Computed values

| compound | space group | system | theory | remark | result | experimental value |
|---|---|---|---|---|---|---|
| CaPd₂PAs | I4mm | - | r2SCAN | - | density of states within about 0.2 eV of the Fermi energy 0.365 states/eV per atom | - |
| Mg5PdZn2 | Fmmm | neutral Mg vacancy (6-fold site), 32-atom cell | v2-sregTM | - | density of states within about 0.4 eV of the Fermi energy 0.348 states/eV per atom | - |
| ordered GaP₀.₂₅As₀.₂₅Sb₀.₅ | Amm2 | neutral missing Ga atom (next to 1 As, 1 P and 2 Sb), 32-atom cell, chemical potentials of the pure elements | r2SCAN | doubtful | E_form 2.70 eV | - |
| Zr₆AuAg | I4/mmm | - | PET-OMat-S (machine-learned potential) | - | formation energy -0.20 eV atom⁻¹ | - |
| ordered In₀.₂₅Al₀.₇₅BAs₂ | Cm | neutral missing As atom (site 1 of 8), 48-atom cell, chemical potentials of the pure elements | r2SCAN | - | E_form 1.63 eV | - |
| Au₃Ag₆In₂(0 0 1) slab | C2/m | 10.1 Å thick film | r2SCAN | doubtful | density of states within about 0.2 eV of the Fermi energy 0.285 states/eV per atom | - |
| PtNi₃GeSi₃ | R3 | Pd incorporated on the Pt sublattice, 1/4 substitution | AM05 | - | density of states within about 0.4 eV of the Fermi energy 0.403 states/eV per atom | - |
| Zr₆AlAs₂(101̄0) slab | P6̄2m | 6.3 Å thick film | HSE06 | - | calculated Eg 0.00 eV | - |
| KInS(0 0 1) slab | Cmcm | 12.0 Å thick film | HISS | - | E_vac − E_VBM 3.98 eV | - |
| wolframite-type NiMoO4 | P2/c | Al substituting for Ni, 1 in 4 | r²SCAN+rVV10 | not the ground state | total magnetic moment per cell 5 Bohr magnetons; maximum local spin moment 1.575 Bohr magnetons | - |
| AcTlSe2 | R-3m | - | HSE06 | - | calculated smallest direct gap 2.500 eV; hole effective mass (harmonic mean over directions) 0.323 mₑ | - |
| ordered RuCoSi₀.₇₅Ge₀.₂₅ | Pm | - | LDA | - | net magnetic moment μ 0.10 μB per atom | - |
| PtNi₂(0 1 0) slab | Cmcm | 11.0 Å thick film | LDA | - | density of states within about 0.2 eV of the Fermi energy 1.683 states/eV per atom; maximum local spin moment 0.724 Bohr magnetons | - |
| Sc₂GeTe₄(0 0 1) slab | P1̄ | 19.2 Å thick film | r²SCAN+SOC | - | electron affinity 4.67 eV | - |
| Mg₆CuZn(1 0 0) slab | I4/mmm | 4.4 Å thick film | HSE06 | - | calculated Eg 0.00 eV | - |
| Ag₄SiSe₄(0 1 0) slab | Cm | 4.4 Å thick film | vdW-DF-cx | - | calculated Eg 0.00 eV | - |
| NaICl₂(112̄0) slab | P6₃/mmc | 10.9 Å thick film | PBEsol | - | surface formation energy 0.10 J m⁻² | - |
| Ag2GeS3 | Cc | - | r2SCAN | - | volume per atom 22.2 A^3/atom | Ag2GeS3 (Cmc21): volume = 22.06 Å³/atom (diffraction) |
| IrCo2Ga | F-43m | - | vdW-DF | - | calculated Eg 0.00 eV | - |
| Li₂CaPbCl₆ | R3 | neutral Ca on the Li site (site 2 of 2), 30-site supercell | DD-PBE0 | - | calculated widest DOS gap near the Fermi level EF 3.643 eV; calculated gap between the highest occupied and lowest unoccupied levels 2.512 eV; total magnetic moment per cell 1 Bohr magnetons; maximum local spin moment 0.364 Bohr magnetons | - |
| IrRh₂Pt | P4/mmm | - | r²SCAN+SOC | - | formation energy -0.05 eV atom⁻¹ | - |
| Ag₃AsO₄ | R3c | - | r2SCAN | - | bulk modulus 78 GPa | - |
| BeZn₂STe₂(101̄0) slab | P6₃mc | 10.4 Å thick film | HSE06 | - | calculated smallest direct gap 2.240 eV | - |
| Sc₄Zr(1 1 0) slab | I4/m | 10.1 Å thick film | r2SCAN | - | surface formation energy 1.35 J m⁻² | - |